First-principles data

- AgCuAl4 [I422]: SCAN density of states within about 0.2 eV of the Fermi energy 0.332 states/eV per atom
- Ge2 Sb1 Te5 V1 [P3m1, No. 156], under biaxial strain of +1.6% in the (0001) plane, other dimensions fixed: revPBE magnetization M 0.23 Bohr magnetons per atom
- ScSbSeTe2, sheet: hybrid DFT (HSE06) (remark: doubtful) VBM depth below vacuum 6.02 eV
- Cu2 Ga1 O4 Sc1 [P$\bar{3}$m1, No. 164], keeping the ScCu$_{2}$InO$_{4}$ lattice: DFT (LDA) lowest Γ-point phonon frequency excluding acoustic modes (imaginary reported as negative) 59.68 1/cm
- 15R-ZnS, P = 3 GPa: hybrid DFT (HSE06) computed lowest direct band-gap energy E$_{dir}$ 3.670 eV [experiment: ZnS (F-43m) at ambient pressure: band gap = 3.7 eV (295 K, optical transmission)]
- Fe1 O3 P1 [R3m, No. 160]: PET-OMat-S (machine-learned potential) elastic constant C$_{44}$ 7.95 GPa, ν$_{VRH}$ 0.394, polycrystalline longitudinal sound velocity 5.700 km/s, transverse sound velocity v$_{t}$ of the polycrystalline aggregate 2.383 km/s, θ$_{D}$^el 336.5 K
- C1 O1 Sc2 [R$\bar{3}$m, No. 166], under biaxial strain of +0.8% in the (0001) plane: DFT-PBEsol average volume per atom 11.9 Å3/atom
- Bi1 O3 Sc1 [R3c, No. 161]: LDA+SOC CBM effective mass 0.82 m₀
- Pb1 Se2 Zn1 [P3m1, No. 156]: DFT-PBEsol average volume per atom 29.0 Å3/atom
- MoSi7C8 [R3m], at 6 GPa: r2SCAN+rVV10 density of states within about 0.4 eV of the Fermi energy 0.131 states/eV per atom
- Au1 Cs1 [Pm$\bar{3}$m, No. 221], keeping the RbAu lattice: LAK (remark: without LO-TO splitting) highest-frequency Γ mode without LO–TO splitting 73 1/cm
- O6 Sn1 Sr2 Ti1 [P4/mmm, No. 123]: PBEsol+U (remark: doubtful) CBM effective mass 0.73 m₀
- Al5 Ga1 P6 [P3m1, No. 156], keeping the GaAl$_{5}$As$_{6}$ lattice: DFT (r2SCAN) hole effective mass m$_{h}$* harmonically averaged over directions 0.322 m₀
- ordered SnZr$_{0.5}$Ti$_{0.5}$O$_{3}$ [P4mm, No. 99]: DFT-PBE volumetric mass density 5.494 g/cm³, mean nearest-neighbour distance 2.032 angstrom, unit-cell parameter a 3.937 angstrom, average Sn-site bond length (4 nearest neighbors) 2.408 angstrom
- Pd2TeSeS2 [Pc], +3.6% uniaxial strain along [001]: LAK average volume per atom 25.9 Å3/atom
- Ag6 Al1 Bi1 [Pmm2, No. 25]: DFT-PBE average volume per atom 19.3 Å3/atom
- Ba4Bi3 [I-43d]: DFT (r2SCAN) average volume per atom 43.4 Å3/atom [experiment: volume = 41.94 Å³/atom (diffraction)]
- Mn1 Se1 [I$\bar{4}$m2, No. 119], under biaxial strain of -3.6% in the (110) plane: DFT-PBE unit-cell parameter a 4.171 angstrom, c-axis lattice parameter 5.508 angstrom, volumetric mass density 4.658 g/cm³, mean nearest-neighbour distance 2.499 angstrom, shortest Se nearest-neighbour distance 2.499 angstrom, longest Se–neighbour distance in the first coordination sphere 2.499 angstrom [experiment: unstrained Mn1 Se1 (cubic, Fm-3m): density = 5.45 g/cm³ (298 K)]
- Y3Ni2GeSi [Pbcm]: DFT-PBE average volume per atom 19.3 Å3/atom
- Mo2SSe3 [P3m1], -1% biaxial strain in the (0001) plane: HSE06@PBE computed lowest direct band-gap energy E$_{dir}$ 1.813 eV
- monoclinic BaBiO3 [C2/m], +2.25% shear strain between [010] and [001]: DFT-PBEsol E(ε) − E(0) 0.902 meV per atom, shear stress σ$_{s}$ 0.811 GPa
- YScN2 [P-3m1]: DFT-PBEsol (remark: without LO-TO splitting) highest-frequency Γ mode without LO–TO splitting 598 1/cm
- Cu3 Pt2 [P$\bar{3}$m1, No. 164]: AM05 average volume per atom 14.7 Å3/atom
- Hg1 S2 [Pa$\bar{3}$, No. 205]: DFT-PBEsol lowest Γ-point phonon frequency excluding acoustic modes (imaginary reported as negative) 32.63 1/cm